Simulation summary

Formula  Space group  System  Theory  Remark  Result  measured
V3ScB8  No. 191  neutral vanadium-on-scandium antisite defect, supercell of 48 atoms  optB86b-vdW  -  density of states N(E) averaged over approximately EF ± 0.4 eV 0.374 states/eV per atom  -
RhCr2N(11-20) surface  No. 160  film thickness 8.0 Å  MACE-MPA-0 (machine-learned potential)  -  surface energy per unit area 2.41 J m⁻²  -
sodium hexafluorostannate(IV)  No. 136  neutral sodium self-interstitial, 36-atom supercell, elemental reference states  DFT (PBEsol)  -  formation energy E_f -0.26 eV  -
GaAuSe2(101) surface  No. 121  film thickness 10.3 Å  HISS  -  computed energy gap 2.92 eV  -
Cu2SiS3  No. 36  antimony at the copper position, 1 out of 12  HSE06 hybrid DFT  -  substitution energy 3.19 eV  -
WMo2Co2  I4mm  (110) surface, 4.4 Å film  DFT (PBEsol)  -  mean nearest-neighbour (NN) spacing 2.388 angstrom; z_max − z_min of the slab's atomic positions 2.107 angstrom; minimum atomic pair distance r_min 2.336 angstrom  -
Pd3Pt3Rh(0001) surface  No. 148  film thickness 9.0 Å  HSE06 hybrid DFT  -  computed energy gap 0.00 eV  -
α-yttrium sulfide fluoride(100) surface  No. 129  film thickness 20.5 Å  PET-OMAD-S (machine-learned potential)  -  surface energy per unit area 0.86 J m⁻²  -
Pd2LaMgGe2(10-10) surface  No. 164  film thickness 11.2 Å  SevenNet-l3i5 (machine-learned potential)  -  surface energy per unit area 1.11 J m⁻²  -
Mo2VTi2  -  (0001)-oriented slab, ca. 14 Å thick, in the ordered crystal's own setting, outermost Ti sites occupied by Sc  DFT (PBEsol)  -  density of states N(E) averaged over approximately EF ± 0.2 eV 1.110 states/eV per atom  -
CuAu2Y3Mg3  No. 157  neutral copper-on-magnesium antisite defect, supercell of 27 atoms  HSEsol  -  density of states N(E) averaged over approximately EF ± 0.4 eV 0.648 states/eV per atom  -
Li4SeO5(001) surface  No. 15  film thickness 15.5 Å  DFT (PBEsol)  -  CBM depth below vacuum 2.82 eV  -
stibnite (antimony(III) sulfide)  -  -  HISS  -  computed widest band gap in the vicinity of the Fermi level 2.058 eV; computed energy of the lowest unoccupied state relative to the highest occupied state 2.058 eV  band gap = 1.7 eV (0 K)
CoCrB  No. 69  neutral boron vacancy, supercell of 36 atoms  PBEsol+DMFT  -  largest long-lived d-shell local moment in the paramagnetic state 0.328 μ_B; largest instantaneous d-shell magnetic moment 1.940 μ_B  -
InAuLaSr  No. 216  neutral lanthanum-on-indium antisite defect, 32-atom supercell, elemental reference states  r2SCAN meta-GGA  -  formation energy E_f 2.19 eV  -
TaKS5  No. 14  neutral potassium vacancy (9-fold site), 56-atom supercell, elemental reference states  r²SCAN+SOC  doubtful: it includes the strain energy of another functional's geometry  formation energy E_f 3.81 eV  -
AlCr6P  No. 200  neutral chromium-on-aluminum antisite defect, 32-atom supercell, elemental reference states  DFT (PBEsol)  -  formation energy E_f 1.15 eV  -
α-PbO2-type stannic oxide  -  arsenic at the tin position, 1 out of 8  AM05  -  computed widest band gap in the vicinity of the Fermi level 0.733 eV; computed energy of the lowest unoccupied state relative to the highest occupied state 0.000 eV  SnO2 (Pbcn): band gap = 3.74 eV (film, optical transmission)
Ga3In3AsSb5  No. 156  neutral indium vacancy (site 1 of 3), supercell of 36 atoms  r2SCAN meta-GGA  doubtful: the moment doesn't fit the electron count, so bands are partly filled on this k-mesh  total spin magnetic moment of the cell 0.778 μ_B; maximum site-projected spin moment 0.165 μ_B  -
Y3AgAl3Ge2  P31m  neutral Y vacancy, 27-atom cell  r2SCAN meta-GGA  -  average outward relaxation of the first-neighbor shell around the defect -0.042 angstrom; maximum host-atom displacement Δr_max 0.308 angstrom  -
H4NI phase III  -  2D sheet, 2-layer stack  r²SCAN+SOC  -  E_vac − E_VBM 6.75 eV  -
strontium hydride fluoride(101) surface  No. 129  film thickness 13.3 Å  r2SCAN meta-GGA  -  computed Eg^dir 3.506 eV  -
In2PAs  P4/mmm  Ge substituting for As, 1 in 8  DFT (PBEsol)  -  density of states N(E) averaged over approximately EF ± 0.4 eV 0.517 states/eV per atom  -
PtTa(001) surface  No. 51  film thickness 9.9 Å  EAM (force field)  doubtful: the cells may differ in a second way, such as a distortion that only some of them made, so their differences needn't come from the stated change  surface energy per unit area 2.41 J m⁻²  -
TiZrAs  No. 139  -  r²SCAN-L  -  density of states N(E) averaged over approximately EF ± 0.2 eV 0.533 states/eV per atom  -
Cs2TaI6  Fm-3m  -  DFT (PBEsol)  -  average volume per atom 40.8 Å³ per atom  -
Pb2SeTe(110) surface  No. 129  film thickness 9.4 Å  DFT (PBEsol)  -  computed energy gap 0.61 eV  bulk PbSe0.5Te0.5 (alloy, Fm-3m): band gap = 0.3 eV (300 K, optical gap)
ZnCo2Sc2  -  (100)-oriented slab, ca. 10 Å thick, in the ordered crystal's own setting, outermost Co sites occupied by Mn  HSE06 hybrid DFT  -  total magnetic moment per atom 0.65 μB per atom  -
PdGeTe  P213  neutral Te-on-Ge antisite, 24-atom cell, from the pure elements  HSE06 hybrid DFT  doubtful: it includes the strain energy of another functional's geometry  formation energy E_f 0.01 eV  -
GaZn2LiO4  No. 121  -  r²SCAN+D4  -  computed widest band gap in the vicinity of the Fermi level 2.372 eV; computed energy of the lowest unoccupied state relative to the highest occupied state 2.372 eV  -
Ga2Ni2Ca  No. 69  -  HSE12  -  computed energy gap 0.00 eV  -
GaAl3As3Sb  No. 8  -  HSE06 hybrid DFT  -  average volume per atom 24.4 Å³ per atom  -